DFT results

AgNaIn<sub>2</sub>Te<sub>4</sub> (I-4) (using the AgCuIn<sub>2</sub>Te<sub>4</sub> cell parameters) was studied in HSE, where its theoretical bandgap equals 1.81 eV.

Within GGA-PBEsol, Nb<sub>2</sub>Mo<sub>3</sub> (R-3m) is found to have a N(E) within ~0.2 eV of E<sub>F</sub> of 0.565 states/eV per atom.

ScMnGe (P-62m) was studied in optPBE-vdW, where its mean atomic volume equals 16.5 Å³/atom.

In experiments on unstrained LaAlO3 (R-3c), the band gap is 5.6 eV (single crystal, optical measurement). Within GW (G₀W₀@PBE), cubic perovskite lanthanum aluminate (+2% biaxial strain parallel to (001)) is found to have a theoretical bandgap of 4.37 eV.

ordered Ta<sub>0.25</sub>Nb<sub>0.75</sub>B (Pm-3m) (+1.6% strain along the [110] axis, no transverse cell relaxation) was studied in r²SCAN+D3(BJ), where its N(E) within ~0.2 eV of E<sub>F</sub> equals 0.211 states/eV per atom, its energy relative to the unstrained structure equals 4.296 meV per atom and its uniaxial tensile stress (negative in compression) equals 7.006 GPa.

Experiment gives C14H12N2O4 (P-1) a = 3.804, b = 8.874, c = 9.876 Å (single crystal, 150 K, single-crystal diffraction, on the paper's own axes). C<sub>14</sub>H<sub>12</sub>N<sub>2</sub>O<sub>4</sub> (P-1) (-0.8% biaxial strain parallel to (001)) was studied in HSE06+D3, where its a-axis length equals 3.812 angstrom, its cell length b equals 8.780 angstrom, its c-axis length equals 9.772 angstrom, its density ρ equals 1.498 g/cm³, its mean distance to the closest neighbouring atom equals 1.131 angstrom and its distance from oxygen to the closest atom in its first coordination shell equals 1.053 angstrom.

Pu<sub>2</sub>Rh<sub>2</sub>In (P4/mbm) (+0.8% [100] uniaxial strain) was studied in PET-OMat-S (machine-learned potential), where its mean atomic volume equals 21.1 Å³/atom.

Within GGA-PBEsol, MgLa2Co2 (Cmmm) (+2.4% uniaxial strain along [001]) is found to have a mean atomic volume of 23.0 Å³/atom.

Within GGA-PBEsol, MnP-type MoAs (Pnma) (-0.75% uniaxial strain along [010]) is found to have a N(E) within ~0.2 eV of E<sub>F</sub> of 0.588 states/eV per atom, an energy relative to the unstrained structure of 0.505 meV per atom and a uniaxial tensile stress (negative in compression) of -1.368 GPa.

Within r²SCAN, ordered Mg<sub>0.2</sub>Zn<sub>0.8</sub>S<sub>0.2</sub>Se<sub>0.8</sub> (I-4m2) (using the CdZn<sub>4</sub>SSe<sub>4</sub> cell parameters) is found to have a theoretical bandgap of 2.13 eV.

Y<sub>2</sub>CI<sub>2</sub> (P-3m1) was studied in BEEF-vdW, where its mean atomic volume equals 28.6 Å³/atom.

Within OFR2, RhNi2Cu2Al5 (P4mm) (-1% biaxial strain in the (001) plane) is found to have a N(E) within ~0.2 eV of E<sub>F</sub> of 0.336 states/eV per atom.

Within GGA-PBEsol, Be<sub>3</sub>Zn<sub>3</sub>SeTe<sub>5</sub> (P3m1) is found to have a theoretical bandgap of 0.97 eV.

MnGa<sub>2</sub>Al<sub>6</sub> (P-62m) (P-62m ordering, 0% unlike pairs) was studied in PET-OMat-S (machine-learned potential), where its mean atomic volume equals 16.0 Å³/atom.

Within PET-OMAD-S (machine-learned potential), VRe8 (I4/mmm) (remark: without LO-TO splitting) is found to have a highest optical phonon frequency at Γ of 244 1/cm.

In experiments on Y2O3 (cubic, Mn2O3 type, Ia-3), the density is 5.01 g/cm³ (X-ray cell dimensions). Within r²SCAN, yttrium oxide (Pbca) is found to have a density ρ of 5.243 g/cm³, a mean distance to the closest neighbouring atom of 2.233 angstrom, an a-axis length of 5.775 angstrom, a cell length b of 5.945 angstrom, a c-axis length of 16.66 angstrom and an average nearest-neighbor distance at the 6-coordinate Y site of 2.295 angstrom.

Within HSE12s, ordered Au<sub>3</sub>In<sub>0.5</sub>Al<sub>0.5</sub> (P4/mmm) is found to have a N(E) within ~0.2 eV of E<sub>F</sub> of 0.286 states/eV per atom.

Within PET-OMat-S (machine-learned potential), Hf<sub>8</sub>NiAu<sub>3</sub> (P4/mmm) is found to have a mean atomic volume of 19.9 Å³/atom.

MoPt4Se10 (C2/m) was studied in rev-vdW-DF2, where its N(E) within ~0.4 eV of E<sub>F</sub> equals 0.415 states/eV per atom, its spin polarisation in the vicinity of the Fermi level equals 8.98 % and its largest atomic spin magnetic moment equals 0.886 μB.

Within optB88-vdW, Cd<sub>3</sub>SbI<sub>3</sub> (Pm-3m) is found to have a heat of formation of -0.54 eV per atom.

Experimentally, YbMnSb2 (orthorhombic Pnma) has an ordered moment of 3.17 μB (single crystal, for Mn, single-crystal neutron diffraction). Within BLYP, YbMnSb<sub>2</sub> (P4/nmm) (90° spiral magnetic order) (remark: 4f moments left out) is found to have a N(E) within ~0.4 eV of E<sub>F</sub> of 0.689 states/eV per atom, a largest atomic spin magnetic moment of 3.441 μB and an E − E(FM start) of 5.764 meV per Mn atom.

Within r²SCAN, HfSn<sub>2</sub>O<sub>6</sub> (P-31m) is found to have a mean atomic volume of 12.1 Å³/atom.

Within r²SCAN, TiAu<sub>2</sub>Zn (P4/mmm) is found to have a net magnetic moment μ of 0.28 μB/atom.

Within r²SCAN, KNaZn<sub>3</sub>O<sub>4</sub> (Cm) (+2.25% biaxial strain parallel to (001)) is found to have a mean atomic volume of 13.6 Å³/atom.

Si<sub>2</sub>H<sub>8</sub>NO<sub>2</sub>P (P2<sub>1</sub>/c) was studied in rVV10, where its bulk modulus B<sub>0</sub> equals 10 GPa.

Within BEEF-vdW, TiPtNiCd (I-4m2) is found to have a heat of formation of -0.38 eV per atom.

SnPbAs2 (R3m) was studied in r²SCAN+rVV10, where its heat of formation equals 0.03 eV per atom.

ScPt<sub>6</sub>Ga (P4/mmm) was studied in SevenNet-l3i5 (machine-learned potential), where its lowest zone-center optical phonon frequency (negative if imaginary) equals 66.93 1/cm.

Within r²SCAN, Cu<sub>6</sub>BiSn (P-6m2) is found to have a density ρ of 9.825 g/cm³, a mean distance to the closest neighbouring atom of 2.598 angstrom, an a-axis length of 5.713 angstrom, a c-axis length of 4.240 angstrom and an average nearest-neighbor distance at the 12-coordinate Bi site of 2.842 angstrom.

sodium antimonate (Cmcm) (-1% [010] uniaxial strain) was studied in r²SCAN, where its hole effective mass (harmonic mean over directions) equals 1.407 m₀, its energy relative to the unstrained structure equals 1.136 meV per atom and its uniaxial tensile stress (negative in compression) equals -3.019 GPa.

Within GW (G₀W₀@r²SCAN), B<sub>4</sub>P<sub>3</sub>As (P3m1) (+1.2% shear, axes [11-20] and [1-100]) is found to have a theoretical min. direct gap of 3.323 eV.

Within rev-vdW-DF2, Ta<sub>2</sub>MoS<sub>4</sub>Se<sub>2</sub> (P-6m2) (+1.5% biaxial strain parallel to (0001)) is found to have a 589 nm reflectivity of 35.12 %, a refractive index at 589 nm of 3.804, an extinction coefficient at 589 nm of 0.613, a refractive index at 193 nm of 2.066 and an extinction coefficient at 193 nm of 1.985.